Computed values

According to PBE+U, Ca₂Cu₂CrO₅ (#65) has a net moment of 0.00 μB/atom.
At the DFT-PBEsol level, LiMg6MnO8 (P4/mmm) (+1% biaxial strain in the (100) plane) shows a net moment of 0.25 μB/atom.
According to DFT-PBE, SrCr2As2 (I4/mmm) (+1.2% uniaxial strain along [001]) has a net moment of 0.00 μB/atom.
According to DFT (LDA), NdZnSbO (P4/nmm) (+1.5% biaxial strain in the (001) plane, other dimensions held) has a net moment of 0.78 μB/atom.
At the revPBE level, H2PbFe2As2O10 (C2/m) shows a net moment of 0.58 μB/atom.
At the DFT-r2SCAN level, Ag₂NiVF₇ (#74) shows a net moment of 0.00 μB/atom.
According to DFT-PBEsol, NaVO2S (P4/mmm) (on the lattice of NaTaO2S) has a net moment of 0.00 μB/atom.
According to r2SCAN+rVV10, CrNbN₂ (#187) (ferromagnetic) has a net moment of 0.22 μB/atom.
At the DFT-PBEsol level, inverse trirutile Cr2WO6 (P42/mnm) (spins ferromagnetic) shows a net moment of 0.67 μB/atom.
According to DFT-r2SCAN, La₂Ag₂V₃O₁₀ (#139) has a net moment of 0.18 μB/atom.
According to DFT-PBE, Fe₃Co₂Ni (#10) (+2% biaxial (100) strain at constant perpendicular cell length) has a net moment of 2.08 μB/atom.
According to WC, CoNiGe (#156) (constrained to the PdNiGe lattice) has a net moment of 0.35 μB/atom.
According to DFT-PBEsol, ZrVS₂Se₂ (#164) has a net moment of 0.18 μB/atom.
According to DFT-HSE06, NiAs-type chromium monotelluride has a net moment of 1.99 μB/atom. When it is measured, the saturation moment per atom is 1.15 μB (NiAs type).
At the DFT-PBE level, MnCo (#123) shows a net moment of 0.45 μB/atom.
According to DFT (LDA), stannite copper manganese tin sulfide has a net moment of 0.60 μB/atom. As measured, Cu2MnSnS4 (I-42m) has a saturation moment per atom of 0.5875 μB (in a saturating field, 1.4 K, vibrating-sample magnetometry).